DFT results

With GGA-PBE, we obtain for Sc3YBN5 (space group R3m) a lowest zone-centre optic mode frequency (negative when imaginary) of -529.1 cm-1.

With PET-MAD-S 1.6 (machine-learned potential), we obtain for NbSn2 (space group Fddd) (uniaxially strained by +0.5% along [010]) a volume per atom of 22.5 Å3/atom. In the lab, unstrained NbSn2 (Fddd) shows a volume of 22.12 Å³/atom (diffraction).

With mBJ, we obtain for orthorhombic tridymite (silica) (space group C2221) a calculated minimum vertical band gap of 8.786 eV. When SiO2 (P42/mnm) is measured, the optical gap is 8.75 eV (single crystal, 290 K, optical absorption threshold).

With CHGNet 0.3.0 (machine-learned potential), we obtain for rhombohedral Ni3Se2 (space group R32) (-1.5% biaxial strain in the (0001) plane, other dimensions held) an E(ε) − E(0) of 4.590 meV per atom and a direction-averaged in-plane stress σip (positive for tension) of -3.616 GPa.

With revPBE, we obtain for CuTa (space group Pm-3m) a calculated energy gap of 0.00 eV.

Calculations on RbVO2 (space group P4/mmm) with GGA-PBE yield a volume per atom of 15.2 Å3/atom.

Calculations on MgY4ScOs2 (space group R-3m) (pressure: 3 GPa) with GGA-PBE yield an a of 4.959 angstrom, a length of lattice vector c of 24.44 angstrom, a density ρ of 7.707 g/cm³, an average distance from each atom to its closest neighbor of 3.016 angstrom, a shortest bond length from Os to its first coordination sphere of 3.002 angstrom and a distance from osmium to the furthest atom in its first coordination sphere of 3.556 angstrom.

Calculations on Ti2GeSi3 (space group C222) (+1.2% uniaxial strain along [001]) with GGA-PBE yield a volume per atom of 14.8 Å3/atom.

Calculations on Ti3Nb2Al3 (space group P63/mcm) ((10-10) in-plane biaxial strain of -1.5%) with vdW-DF-C09 yield a density of states N(E) averaged over approximately EF ± 0.4 eV of 0.860 states/eV per atom.

With r²SCAN+rVV10+SOC, we obtain for Cs2Pb2Cl3Br3 (space group P4mm) (remark: doubtful: it includes the strain energy of another functional's geometry) a ΔEf of -1.67 eV atom⁻¹.

With MACE-MPA-0 (machine-learned potential), we obtain for B2AlN3 (space group P3m1) a volume per atom of 7.4 Å3/atom.

Calculations on In4Al2N3As3 (space group Cm) (using the In4Al2N3P3 cell parameters) with DFT-LDA yield a density of states N(E) averaged over approximately EF ± 0.4 eV of 0.158 states/eV per atom.

With PET-OMat-S (machine-learned potential), we obtain for Ga3Al3Sb5P (space group P3m1) (remark: without LO-TO splitting) a highest-frequency Γ mode without LO–TO splitting of 403 cm-1.

Calculations on YLi3 (space group Fm-3m) with r²SCAN (remark: without LO-TO splitting) yield a highest-frequency Γ mode without LO–TO splitting of 323 cm-1.

Calculations on YLaSi2O7 (space group C2) (using the YLuSi2O7 cell parameters) with GGA-PBEsol yield an effective mass of electrons of 0.57 mₑ.

Calculations on W2Mo2S7Se (space group P3m1) (pressure: 2 GPa) with GFN1-xTB (tight binding) (remark: doubtful: it relaxed to a cell whose proportions differ from the given one's by over 8%) yield a volume per atom of 17.0 Å3/atom.

With rigid-ion Morse (force field), we obtain for ordered Mg0.4Zn0.6O (space group Cm) ((001) in-plane biaxial strain of -0.5%) a volume per atom of 11.8 Å3/atom.

Calculations on Mg2ZnO3 (space group P-3m1) (uniaxially strained by -1.6% along [0001]) with r²SCAN yield an effective mass of electrons of 0.34 mₑ.

With PBE+D3(BJ), we obtain for In6SbAs2P3 (space group P31m) (+2% biaxial strain in the (0001) plane) an E(ε) − E(0) of 7.307 meV per atom and a direction-averaged in-plane stress σip (positive for tension) of 2.245 GPa.

Calculations on eta2-AlCu (space group C2/m) with GGA-PBEsol yield a density of states N(E) averaged over approximately EF ± 0.2 eV of 0.204 states/eV per atom.

Calculations on vacancy-ordered double perovskite rubidium hexabromoplatinate (using the Rb2SeBr6 cell parameters) with HSE06@PBE yield a calculated minimum vertical band gap of 2.367 eV.

With DFT-LDA, we obtain for Sn3S4Se2 (space group P-3m1) (P-3m1 ordering, 33% unlike pairs) (remark: doubtful: it includes the strain energy of another functional's geometry) a ΔEf of -0.49 eV atom⁻¹.

Calculations on Hf2Ti2CN3 (space group R3m) with PET-OMAD-S (machine-learned potential) yield a lowest zone-centre optic mode frequency (negative when imaginary) of 94.43 cm-1.

With PBE0, we obtain for HfSSe (space group P3m1) a calculated minimum vertical band gap of 3.139 eV.